## γ-CuTi-type TiAg, under biaxial strain of +1.5% in the (001) plane
EAM (force field) results
volume: 17.8 Å³ per atom
experimental value: unstrained TiAg (P4/mmm): volume 17.17 Å³/atom (diffraction)

## SnSi (space group F-43m, #216)
MS2 results
calculated VBM–CBM gap: 0.91 eV